First-principles data

compound & symmetry & system & method & remark & work function Φ [eV] & measured \\
\hline
Zr$_5$Te$_4$ (zirconium telluride) & #87 & (110) slab, 15.2 Å film & DFT-PBEsol & - & 3.63 & - \\
graphite (C) & P63/mmc & sheet, 3 layers & DFT (LDA) & - & 4.51 & C (graphene, P63/mmc): work function = 4.5 eV (monolayer, UPS) \\
Pd-Au-Sn compound PdAuSn$_8$ & #21 & (010) slab, 17.6 Å film & DFT-PBE & - & 3.99 & - \\
SbAs3P3I3 & - & sheet & DFT-PBE & doubtful & 4.99 & - \\
MnP-type PdSi(001) & #62 & 12.2 Å film & r2SCAN+rVV10+SOC & - & 4.69 & - \\
C54 TiSi$_2$(001) & #70 & 6.4 Å film & DFT (LDA) & - & 4.03 & TiSi2 (Fddd): work function = 3.95 eV \\
TiO (titanium oxide) & #189 & (10-10) slab, 7.1 Å film & DFT-PBE & - & 3.56 & TiO (phase not stated): work function = 4.7 eV (photoemission spectroscopy) \\
Hf-Zr compound HfZr$_3$ & #194 & (0001) slab, 10.2 Å film & DFT-PBE & - & 4.25 & - \\
AuCuIn8 & C222 & (010) surface, 11.9 Å film & DFT-PBE & - & 3.90 & - \\
ZnTeO$_4$(100) & #62 & 14.6 Å film & DFT-PBE & - & 5.95 & - \\
FeB-type TiSi(010) & - & 7.3 Å film & DFT-PBE & - & 3.94 & - \\
RhCuAl4 & I422 & (100) surface, 8.9 Å film & DFT (LDA) & - & 4.43 & - \\